Computed values

GGA-PBEsol run on LaInTeSe (space group Pm, monoclinic), in the LaAlTeSe lattice (remark: doubtful: the gap is so narrow that the bands may be crossed or inverted) finished: calculated band gap = 0.11 eV
rev-vdW-DF2 run on SbAs7O12 (space group P1, triclinic) (remark: doubtful) finished: hole mass (harmonic mean over directions) = 2.024 m_e
HSE run on ZrBi2Sb (space group Cmc2_1, orthorhombic) (remark: without LO-TO splitting) finished: highest zone-center phonon = 175 cm-1
GGA-PBEsol run on Mo5C3 (space group I4/mcm, tetragonal), at 4 GPa finished: volume = 11.1 Å³/atom
PET-OMat-S (machine-learned potential) run on Pd3Se2 (space group Cmcm, orthorhombic) finished: volume = 17.6 Å³/atom
GGA-PBEsol run on Co4MnVS8 (space group R3m, rhombohedral) (remark: doubtful) finished: density = 4.978 g/cm³, mean distance to the nearest neighbour = 2.136 Å, lattice constant a = 6.673 Å, lattice constant c = 15.52 Å, mean distance from the Mn site to its 4 nearest neighbours = 2.067 Å
r²SCAN run on Sc2Au2Cd3 (space group R-3m), -1.2% biaxial strain in the (0001) plane finished: volume = 20.3 Å³/atom
SevenNet-l3i5 (machine-learned potential) run on IrNiAg3Pt2 (space group Cm, monoclinic) finished: formation energy = 0.22 eV/atom
revTPSS run on C3H5N9 (space group P-1, triclinic) finished: calculated band gap = 3.45 eV
EAM (force field) run on Co2Pt4AuNi (space group P4mm) finished: lowest optical phonon at the zone centre (negative if imaginary) = 41.82 cm⁻¹
HSE run on InGa3N2As2 (space group P3m1, trigonal) finished: density of states within about 0.2 eV of the Fermi level = 0.048 states/eV per atom
optB86b-vdW run on Sr2Pd3AuBi4 (space group P-4m2) (remark: doubtful: it includes the strain energy of another functional's geometry) finished: formation energy = -0.54 eV/atom
HSE run on C24H56BiI9N4 (space group P-1), +1.5% uniaxial strain along [010] finished: lattice constant b = 10.84 Å, density = 2.218 g/cm³, mean distance to the nearest neighbour = 1.271 Å, shortest distance from C to its first shell of neighbours = 1.089 Å, longest distance from C to its first shell of neighbours = 1.097 Å, mean transverse strain = -0.589 % [measured: C24H56BiI9N4 (P-1): a = 8.535, b = 10.204, c = 14.076 Å (290 K, X-ray diffraction, on the paper's own axes)]
LDA run on RhPdNi2Ga2 (space group P4mm, tetragonal) (remark: doubtful: it includes the strain energy of another functional's geometry) finished: formation energy = -0.40 eV/atom
r²SCAN run on Si2C3 (space group C2/m, monoclinic), -1% axial strain in the [100] direction finished: lattice constant a = 15.53 Å, lattice constant b = 3.017 Å, lattice constant c = 4.389 Å, density = 3.098 g/cm³, mean distance to the nearest neighbour = 1.725 Å, shortest distance from C to its first shell of neighbours = 1.605 Å
r²SCAN run on HgInAsS (space group R3m, rhombohedral) (remark: without LO-TO splitting) finished: highest zone-center phonon = 281 cm-1